{"formula": "NaGdSSe(11-20)", "sg": "#160", "case": "8.1 Å thick film", "xc": "GGA-PBEsol", "largest on-site spin moment [μ_B]": 6.781}
{"formula": "CdZnNCl", "sg": "#160", "xc": "MACE-MPA-0 (machine-learned potential)", "remark": "without LO-TO splitting", "top zone-centre optical mode [cm-1]": 500}
{"formula": "Fe4AsP", "sg": "P4mm", "case": "Zn substituting for As, 25% Zn", "xc": "revPBE", "remark": "not the ground state", "average DOS within approximately ±0.4 eV of the Fermi level [states/eV per atom]": 0.959, "spin polarization around the Fermi energy [%]": -60.02, "net μ_spin per cell [μ_B]": 27.45, "largest on-site spin moment [μ_B]": 2.316}
{"formula": "hafnium niobium carbide Hf₅NbC₆", "sg": "#12", "xc": "GGA-PBEsol", "average DOS within approximately ±0.4 eV of the Fermi level [states/eV per atom]": 0.193}
{"formula": "TiTaGe₂Si₂(110)", "sg": "#22", "case": "8.4 Å thick film", "xc": "GGA-PBE", "remark": "doubtful: it includes the strain energy of another functional's geometry", "specific surface energy [J m-2]": 2.05}
{"formula": "PtBi₂ intermetallic", "sg": "#139", "case": "(100) facet, 8.5 Å thick film", "xc": "GGA-PBE", "specific surface energy [J m-2]": 0.53}
{"formula": "tantalum germanide TaGe₂", "sg": "#153", "case": "Al_Ge, 1/18 substitution", "xc": "GGA-PBEsol", "length of lattice vector a [Å]": 4.934, "c lattice constant [Å]": 6.759, "average of the 10 shortest interatomic distances from the doping site [Å]": 2.772, "ΔV/V (per-atom volumes) [%]": -0.066}
{"formula": "lithium tantalum niobium oxide Li₂TaNbO₆", "sg": "#146", "case": "V_Li× (site 1 of 2), 40-atom supercell, elemental reference states", "xc": "GGA-PBE", "E_form [eV]": 4.97}
{"formula": "Al₄P₃Sb", "sg": "#38", "xc": "r²SCAN", "length of lattice vector a [Å]": 3.991, "length of lattice vector b [Å]": 7.997, "c lattice constant [Å]": 11.30}
{"formula": "SnGeO₄(100)", "sg": "#31", "case": "9.2 Å thick film", "xc": "GGA-PBEsol", "specific surface energy [J m-2]": 1.71}
{"formula": "zincblende GaN(110)", "case": "9.5 Å thick film", "xc": "GGA-PBEsol", "specific surface energy [J m-2]": 1.95}
{"formula": "wurtzite GaP(11-20)", "case": "5.7 Å thick film", "xc": "WC", "specific surface energy [J m-2]": 0.81, "measured": "GaP (F-43m): surface energy 1.5 J/m² (single crystal, (110) face, indentation bend fracture)"}
{"formula": "hafnium tantalum carbide HfTa₄C₅", "sg": "#12", "case": "(100) facet, 4.6 Å thick film", "xc": "r²SCAN", "work function Φ [eV]": 4.52}
{"formula": "γ-SnF₂(001)", "sg": "#92", "case": "8.2 Å thick film", "xc": "GGA-PBEsol", "VBM depth below vacuum [eV]": 5.78}
{"formula": "hafnium zirconium niobium telluride HfZrNbTe₆", "sg": "#8", "case": "two-dimensional structure, N = 2 layers", "xc": "r2SCAN+rVV10", "work function Φ [eV]": 4.84}
{"formula": "zinc-blende ZnSe", "sg": "F-43m", "case": "(110) surface, 17.9 Å film", "xc": "GGA-PBE", "VBM depth below vacuum [eV]": 5.63, "measured": "ionisation energy 6.82 eV ((110) face)"}